SevenNet-l3i5 (machine-learned potential) run on SnGe4Se5 (space group C2/m) (remark: without LO-TO splitting) finished: highest phonon wavenumber at q = 0 (without LO–TO splitting) = 160 cm^-1
SevenNet-l3i5 (machine-learned potential) run on monoclinic Ni2GaSnAl (space group P2_1/m, No. 11) finished: bulk elastic modulus = 117 GPa
HSE06 run on tetragonal LaCu2BiO2Se2 (space group P4mm, No. 99) (remark: doubtful: it includes the strain energy of another functional's geometry) finished: enthalpy of formation = -1.43 eV per atom
PET-MAD-S 1.6+D3(BJ) (machine-learned potential) run on monoclinic ordered Zr0.25Ti0.75S2 (space group P2/m, No. 10) finished: V/N = 20.5 Å³ per atom
PBEsol run on Fe2Co (space group I4/mmm) finished: mean density of states in a window of roughly ±0.2 eV centred on E_F = 0.565 states/eV per atom, ⟨v_F⟩ = 4.400 10⁵ m/s, spin polarization near the Fermi level = -43.67 %, modulus of rigidity (Hill average) = 104.3 GPa, VRH Young's modulus = 269.9 GPa, largest local spin magnetic moment μ_spin = 2.618 μ_B
HSE06 run on α-Y2Si2O7 finished: theoretical band-gap energy = 6.54 eV
HISS run on CuV2O6 (space group P-1), +2% uniaxial strain along [001], other dimensions held finished: largest local spin magnetic moment μ_spin = 0.804 μ_B [measured: unstrained CuV2O6 (triclinic, P-1): ordered moment = 0.7 μB (for Cu, 0 K, powder neutron diffraction with NMR extrapolation)]
MACE-MPA-0 (machine-learned potential) run on hexagonal Cr2GeN (space group P6_3/mmc, No. 194) finished: c44 = 46.09 GPa, Hill-averaged Poisson ratio = 0.278, longitudinal acoustic velocity (polycrystalline average) = 5.422 km s⁻¹, polycrystalline transverse sound velocity = 3.007 km s⁻¹, Debye temperature (elastic) = 451.7 K
PBEsol run on tetragonal Zn2GaPN4 (space group I-4, No. 82) finished: bulk elastic modulus = 195 GPa
GW (G0W0 from r²SCAN) run on monoclinic SnTeS4 (space group P2/m, No. 10), [100], [010] shear strain component = +1.5% finished: theoretical min. direct gap = 1.810 eV
HSE06 run on orthorhombic Cd3Be2Se4Te (space group Imm2, No. 44) finished: theoretical min. direct gap = 1.598 eV, m_h* (harmonic average over directions) = 0.526 m_0
r²SCAN run on HfTiPd2Ni2Al2 (space group Pmn21), +2% biaxial strain in the (001) plane finished: V/N = 14.7 Å³ per atom
PBEsol run on cubic KSrHfNbO6 (space group F-43m, No. 216) finished: V/N = 13.3 Å³ per atom
HSE06 run on rhombohedral TiSn3S7Se (space group R3m, No. 160), uniaxial strain ∥ [0001]: -1% finished: theoretical min. direct gap = 1.343 eV, elastic strain energy = 0.660 meV atom⁻¹, uniaxial stress (tension positive) = -0.827 GPa
HSE06 run on Cd2HgZnS4 (space group R3m) finished: theoretical band-gap energy = 1.59 eV
LDA run on orthorhombic SeO2 (space group Pmc2_1, No. 26), (010) in-plane biaxial strain of -1% finished: theoretical band-gap energy = 3.55 eV
r²SCAN run on Ti6C3S2 (space group C2/m), -1% biaxial strain in the (100) plane finished: theoretical band-gap energy = 0.00 eV
PBEsol run on monoclinic FeCo3Pt3 (space group Cm, No. 8) finished: mean density of states in a window of roughly ±0.2 eV centred on E_F = 0.953 states/eV per atom, spin polarization near the Fermi level = -50.64 %, largest local spin magnetic moment μ_spin = 2.796 μ_B
MACE-MPA-0 (machine-learned potential) run on Bi2Si2O7 (space group Fd-3m) finished: modulus of rigidity (Hill average) = 86.30 GPa, VRH Young's modulus = 228.6 GPa, c11 = 340.0 GPa, c12 = 155.8 GPa, c44 = 82.64 GPa, Hill-averaged Poisson ratio = 0.325
r²SCAN run on orthorhombic BaSnBi2 (space group Cmcm, No. 63), (100) in-plane biaxial strain of +1% finished: lattice constant a = 4.825 angstrom, b = 12.68 angstrom, lattice parameter c = 9.288 angstrom, mass per unit volume = 7.881 g/cm^3, average nearest-neighbor distance ⟨d_NN⟩ = 3.311 angstrom, shortest Ba–X distance (X in the first shell) = 3.570 angstrom
r²SCAN run on hexagonal diamond Si, [0001], [1-100] shear strain component = +1.5% finished: m_h* (harmonic average over directions) = 0.261 m_0, elastic strain energy = 0.758 meV atom⁻¹, shear stress τ = 0.804 GPa [measured: unstrained Si (Fd-3m): hole mass = 0.52 m_e (density-of-states, heavy and light bands, split-off band excluded)]
r²SCAN run on rhombohedral Mo3Co3Ru (space group R3m, No. 160), pressurized to 8 GPa finished: magnetic moment per atom = 0.77 Bohr magnetons per atom
BEEF-vdW run on tetragonal Ca3Fe2O4Cl2 (space group I4/mmm, No. 139) finished: theoretical band-gap energy = 0.00 eV
rVV10 run on rhombohedral Sr8Ir4CoCu3 (space group R3m, No. 160) finished: mean density of states in a window of roughly ±0.4 eV centred on E_F = 0.688 states/eV per atom, spin polarization near the Fermi level = -19.54 %, largest local spin magnetic moment μ_spin = 1.159 μ_B
PBEsol run on Hf3Zr3PdSb2 (space group P-62m), +1.5% biaxial strain in the (0001) plane finished: mean density of states in a window of roughly ±0.2 eV centred on E_F = 0.568 states/eV per atom, avg. in-plane stress (+ = tension) = 3.402 GPa
r²SCAN+D3(BJ) run on trigonal ordered HfS1.5Te0.5 (space group P3m1, No. 156), cell parameters taken from Pt2S3Te finished: mean density of states in a window of roughly ±0.2 eV centred on E_F = 0.154 states/eV per atom, modulus of rigidity (Hill average) = 50.86 GPa, VRH Young's modulus = 132.0 GPa, c11 = 168.2 GPa, c12 = 54.82 GPa, c13 = 89.76 GPa
HSE06 run on rhombohedral CaNiF6 (space group R-3, No. 148) finished: V/N = 13.6 Å³ per atom
HSE06 run on CuC2N3 (space group Pnma), at 8 GPa finished: theoretical band-gap energy = 3.32 eV
PET-OMat-S (machine-learned potential) run on orthorhombic Y2MnCuSi4 (space group Amm2, No. 38) finished: bulk elastic modulus = 102 GPa
rSCAN run on CrAu6In (space group P4/mmm), no spin finished: theoretical band-gap energy = 0.00 eV
HSE06 run on cubic ordered InAs0.5Sb0.5 (space group F-43m, No. 216) finished: theoretical band-gap energy = 0.00 eV [measured: InAs0.5Sb0.5 (alloy, zinc blende, F-43m): band gap = 0.11 eV (film, 5 K, magneto-infrared transmission)]
MACE-MPA-0 (machine-learned potential) run on rhombohedral GaBiTe2 (space group R-3m, No. 166) finished: lowest Γ-point phonon frequency excluding acoustic modes (imaginary reported as negative) = 45.01 cm^-1